When Ti5PtBi2 (I4/mcm) is calculated with GGA-PBE, the maximum magnetic moment on an individual atom is 0.13 Bohr magnetons, the volume magnetization μ0M is 0.06 T, the absolute value of the spin polarization at EF is 6 % and the ferromagnetic stabilization energy relative to the lowest competing magnetic order is 1 meV per magnetic atom.
We ran r2SCAN+rVV10 on LuAuSe2 (R-3m, No. 166) and found that its mean atomic volume is 28.0 Å³/atom.
When iron(III) oxyhydroxide (Pnnm, No. 58) is calculated with GGA-PBE, the theoretical density is 4.58 g/cm^3, the E_compound − E_competing phases is 85 meV/atom, the cohesion energy is 4.46 eV atom⁻¹ and the total density of states (TDOS) at EF is 0.05 per eV per atom. As measured, FeO2H (orthorhombic) has a density of 4.26 g/cm³ (298 K).
When RbTl2Cr3Se6 (C2/m, No. 12) is calculated with r2SCAN meta-GGA, the formation energy is -0.85 eV atom⁻¹.
We ran r2SCAN meta-GGA on KTeO2F (Cm) and found that its magnetic moment per atom is 0.00 Bohr magnetons per atom.
We ran HSE06 hybrid DFT on AgBa2ScO4 (P4/mmm) and found that its computed Eg (direct) is 3.31 eV.
When yttrium monoiodide (P-6m2, No. 187) is calculated with r2SCAN+rVV10, the mean atomic volume is 28.8 Å³/atom.
We ran r2SCAN+rVV10 on FeNbMo2Se8 (Pmm2) and found that its theoretical density is 6.49 g/cm^3, its E_compound − E_competing phases is 46 meV/atom, its cohesion energy is 4.44 eV atom⁻¹ and its total density of states (TDOS) at EF is 0.14 per eV per atom.
When phenacite-type lithium orthomolybdate is calculated with r2SCAN meta-GGA, the mean atomic volume is 13.4 Å³/atom. In the lab, Li2MoO4 (R-3) shows a volume of 13.49 Å³/atom (150 K, diffraction).
When ZnCr2F6 (P21/c) (transition: Néel) is calculated with r2SCAN fit to orders, Monte Carlo, the Néel temperature from energy mapping is 20 K.
When Mn3Cr2S8 (Imm2, No. 44) is calculated with r2SCAN meta-GGA, the maximum magnetic moment on an individual atom is 3.98 Bohr magnetons, the volume magnetization μ0M is 0.33 T, the absolute value of the spin polarization at EF is 5 % and the ferromagnetic stabilization energy relative to the lowest competing magnetic order is -8 meV per magnetic atom.
We ran PBEsol+DMFT at 600 K with a fixed double counting, paramagnetic on Cr4FeGaSi2 (I4/mcm, No. 140) (double counting: fixed, kelvin: 600) and found that its computed paramagnetic-phase band gap from dynamical mean-field theory is 0.0 eV, its DMFT mass enhancement is 2.4, its Sommerfeld coefficient γ per formula unit from DMFT is 105.3 mJ/(mol K²), its DMFT long-time local moment along one axis in the paramagnetic state, maximum over sites is 1.3 Bohr magnetons and its largest equal-time local moment along one axis in DMFT is 2.26 Bohr magnetons.
We ran HSE06 hybrid DFT on Rb3LaCl6 (R-3c, No. 167) and found that its formation energy is -2.32 eV atom⁻¹.
We ran r2SCAN+U on NiNbO4 (C2/m) (element: Li) and found that its V_avg for Li intercalation is 3.97 V and its specific capacity Q at full Li insertion is 61 mAh/g.
We ran r2SCAN meta-GGA on GdRh3 (P6_3/mmc, No. 194) (remark: the magnetic order is undecided) and found that its magnetic moment per atom is 1.74 Bohr magnetons per atom.
We ran r2SCAN+rVV10 on K3As7 (P-3, No. 147) and found that its mean atomic volume is 33.6 Å³/atom.